Calculated properties

MACE-MPA-0+D3(BJ) (machine-learned potential) predicts that W2S2SeTe (P3m1) (-2% biaxial strain in the (0001) plane) has a mean atomic volume of 19.6 Å³ per atom.

DFT-r2SCAN gives monoclinic indium tantalate a mean atomic volume of 12.2 Å³ per atom. Experimentally, it has a volume of 11.98 Å³/atom (diffraction).

DFT-r2SCAN predicts that SrMg$_2$Ir$_4$Si$_4$ (I-42m, no. 121) (at 2.5 GPa) has a mean atomic volume of 17.6 Å³ per atom.

PET-OMat-S (machine-learned potential) predicts that TiNb$_{11}$ (Immm, no. 71) has a mean atomic volume of 18.2 Å³ per atom.